Simulation summary

[DFT-LDA] NbV3O8 in C2/m: magnetic moment per atom = 0.32 Bohr magnetons per atom
[PET-OMat-S (machine-learned potential)] rhombohedral PbAl₄ in R-3m: mean atomic volume = 20.7 Å^3/atom
[GGA-PBE] monoclinic CuIn₄ in C2/m: mean atomic volume = 24.2 Å^3/atom
[vdW-DF-C09] In4Te2SeS in P3m1, +1.5% biaxial strain in the (0001) plane: elastic strain energy = 2.613 meV/atom, ⟨σ∥⟩ (tension positive) = 0.878 GPa
[PET-OMAD-S (machine-learned potential)] ZrHf2MoSi8 in C222: mean atomic volume = 15.2 Å^3/atom
[DFT-LDA] monoclinic ordered Mg₀.₅Zn₀.₅Cl₂ in C2/m, biaxially strained by +3.6% in the (100) plane, cell otherwise fixed: electron effective mass m* = 0.41 m_0
[vdW-DF-C09] SrInSn in P63/mmc: C44 = 30.68 GPa, Poisson's ratio νH in the Hill approximation = 0.256, longitudinal sound speed in the polycrystalline material = 3.378 km/s, transverse acoustic velocity vT in polycrystalline form = 1.934 km/s, Debye temperature (elastic) = 204.5 K
[HSE06@PBE] Ga₃Se₂S, atomically thin sheet: calculated minimum direct band gap = 2.880 eV
[PBE+U] NaCo2TlO4 in C2/m: max. atomic spin moment ms = 2.710 μB
[SevenNet-l3i5 (machine-learned potential)] hexagonal RuCo₅Cu in P-6m2: E_f = 0.06 eV per atom
[GGA-PBEsol] hexagonal cobalt aluminide (CoAl) in P-6m2: density of states N(E) averaged over approximately EF ± 0.2 eV = 0.643 states/eV per atom, average Fermi velocity = 4.489 10⁵ m/s, spin polarization ratio near the Fermi energy = -14.21 %, max. atomic spin moment ms = 0.683 μB
[PBE+D3(BJ)] trigonal WSTe in P-3m1: volumetric mass density = 9.204 g/cm3, average nearest-neighbor distance = 2.522 Å, unit-cell parameter a = 3.321 Å, lattice parameter c = 12.98 Å, mean W-site bond distance (CN = 6) = 2.570 Å
[PET-OMat-S (machine-learned potential)] MnFe2CoNi8 in P4/mmm, -3% uniaxial strain along [001]: elastic strain energy = 4.667 meV/atom, σ_uniaxial (tensile > 0) = -4.296 GPa
[rigid-ion Morse (force field)] orthorhombic BaSrZrSnO₆ in Pmmm: isotropic shear modulus μ (Hill approximation) = 95.18 GPa, Hill Young's modulus EH = 239.8 GPa
[PBEsol+D3(BJ)] cubic CsBi₂ in Fd-3m: calculated Eg = 0.00 eV; vs expt.: band gap = 0 eV (a metal, no gap)
[SevenNet-0 (machine-learned potential)] rhombohedral KNaSb₂O₆ in R3: C44 = 15.73 GPa, Poisson's ratio νH in the Hill approximation = 0.218, longitudinal sound speed in the polycrystalline material = 4.125 km/s, transverse acoustic velocity vT in polycrystalline form = 2.476 km/s, Debye temperature (elastic) = 327.7 K
[GGA-PBE] tetragonal VNbO₄ in P-42₁m, fixed TaNbO₄ cell: average nearest-neighbor distance = 1.999 Å, mean V-site bond distance (CN = 6) = 2.058 Å
[r2SCAN meta-GGA] orthorhombic TiTa in Pmm2: density of states N(E) averaged over approximately EF ± 0.2 eV = 1.165 states/eV per atom
[r2SCAN meta-GGA] YSc4N5 in C2/m, -1% biaxial strain in the (001) plane: elastic strain energy = 3.807 meV/atom, ⟨σ∥⟩ (tension positive) = -4.729 GPa
[GGA-PBEsol] hexagonal La₈Te in P-62m, (11-20) biaxial strain, ε = +4.5%: out-of-plane strain ε⊥ for the (11-20) orientation = -3.886 %
[WC] CrSBr, sheet: VBM depth below vacuum = 5.95 eV
[r2SCAN meta-GGA] orthorhombic ordered Ga₀.₈Al₀.₂As in Imm2: first-shell Al bond distance (max.) = 2.456 Å
[r2SCAN meta-GGA] tetragonal NaZnAs in P4/nmm, (001) biaxial strain, ε = +1.5%: mean atomic volume = 20.6 Å^3/atom
[GGA-PBEsol] rhombohedral nickel monoaluminide (NiAl) in R-3m, uniaxial strain ∥ [1-100]: +1.6%: lattice parameter c = 11.56 Å, volumetric mass density = 5.796 g/cm3, average nearest-neighbor distance = 2.480 Å, minimum first-shell coordination distance d_min of Al = 2.480 Å, first-shell Al bond distance (max.) = 2.729 Å, average lateral strain = -0.469 %; vs expt.: unstrained NiAl (Pm-3m): density = 5.86 g/cm³
[GGA-PBEsol] MoTe2, sheet (remark: without LO-TO splitting): top zone-centre optical mode = 296 cm⁻¹
[BLYP] tetragonal ZrTiCo₂P₂ in P-4m2: static εr = 30.4
[PET-OMat-S (machine-learned potential)] cubic molybdenum (Mo) in Im-3m, (001) biaxial strain, ε = +0.75%: mean atomic volume = 15.9 Å^3/atom; vs expt.: unstrained Mo (Im-3m): volume = 15.58 Å³/atom (diffraction)
[GGA-PBE] orthorhombic InAl₂P₃ in Pmm2: static εr = 11.6
[GGA-PBE] δ-WN in P-6m2: mean atomic volume = 10.4 Å^3/atom; vs expt.: volume = 10.23 Å³/atom (diffraction)
[GGA-PBEsol] NbSe2, sheet, -1.2% biaxial strain in its plane (remark: without LO-TO splitting): top zone-centre optical mode = 303 cm⁻¹
[PBE+D3(BJ)] AuAgBrI in P3m1: mean atomic volume = 28.4 Å^3/atom
[optB88-vdW] hexagonal-diamond Ge in P63/mmc, at 3 GPa: mean atomic volume = 23.2 Å^3/atom; vs expt.: Ge (Fd-3m) at ambient pressure: volume = 22.63 Å³/atom (298 K, diffraction)